First-principles data

According to r2SCAN+U, Cu6Mn9O20 (P-1) has a mean atomic volume of 10.4 Å^3/atom.
According to r2SCANh, Al₂GeS (#122) has a mean atomic volume of 21.8 Å^3/atom.
At the r²SCAN level, Zr₄TaC₄ (#87) shows a mean atomic volume of 14.0 Å^3/atom.
At the r²SCAN level, SrCdSb₂ (#129) shows a mean atomic volume of 30.0 Å^3/atom.
In the lab, HfGeO4 (I41/a) shows a volume of 10.34 Å³/atom (diffraction). According to r2SCAN+rVV10, HfGeO₄ (#141) has a mean atomic volume of 11.5 Å^3/atom.
At the r2SCAN+rVV10 level, Ag₈Se (#65) shows a mean atomic volume of 18.3 Å^3/atom.
At the r2SCAN+rVV10 level, CdMoO2(PO4) (P21/c) shows a mean atomic volume of 12.5 Å^3/atom.
According to r2SCAN+rVV10, Bi₃Te₂ (#166) has a mean atomic volume of 34.2 Å^3/atom.
At the r²SCAN level, MgHg₂Te₃ (#44) shows a mean atomic volume of 34.8 Å^3/atom.
Experimentally, Bi (R-3m) has a volume of 35.38 Å³/atom (diffraction). According to r2SCAN+rVV10, Bi (Im-3m) has a mean atomic volume of 30.6 Å^3/atom.
Experiment gives NaBa3Ru2O9 (P63/mmc) a volume of 14.40 Å³/atom (293 K, diffraction). According to r²SCAN, 6H-perovskite NaBa₃Ru₂O₉ has a mean atomic volume of 14.4 Å^3/atom.
Experiment gives Ag2Nb4O11 (Cc) a volume of 12.12 Å³/atom (diffraction). At the r²SCAN level, Ag2Nb4O11 (Cc) shows a mean atomic volume of 12.2 Å^3/atom.
At the r²SCAN level, elpasolite Cs₂NaScF₆ shows a mean atomic volume of 17.1 Å^3/atom.
According to r²SCAN, CaTa₂Ru₃ (#164) has a mean atomic volume of 16.4 Å^3/atom.
At the r²SCAN level, Ba3Ca (P63/mmc) shows a mean atomic volume of 60.4 Å^3/atom.
According to r²SCAN, PbIn₂O₅ (#62) has a mean atomic volume of 13.4 Å^3/atom.
When Ca2BeSi2O7 (P-421m) is measured, the volume is 11.50 Å³/atom (diffraction). According to revTPSS, Ca2BeSi2O7 (P-421m) has a mean atomic volume of 11.5 Å^3/atom.
According to GGA-PBEsol, Ba₂YMn₃O₇ (#47) has a mean atomic volume of 13.0 Å^3/atom.
At the r²SCAN level, Ag₆ZnSn (#25) shows a mean atomic volume of 17.6 Å^3/atom.
At the r²SCAN level, SrAlGeH (#156) shows a mean atomic volume of 19.4 Å^3/atom.
According to r²SCAN, Ag₂BeSnS₄ (#82) has a mean atomic volume of 21.2 Å^3/atom.
At the r²SCAN level, Sm₅Pt₂Te₂ (#64) shows a mean atomic volume of 27.9 Å^3/atom.
As measured, ZnO (P63mc) has a volume of 11.90 Å³/atom (293 K, diffraction). According to r2SCANh, ZnO has a mean atomic volume of 11.7 Å^3/atom.
According to r2SCAN+rVV10, RbBaBr₃ (#161) has a mean atomic volume of 43.5 Å^3/atom.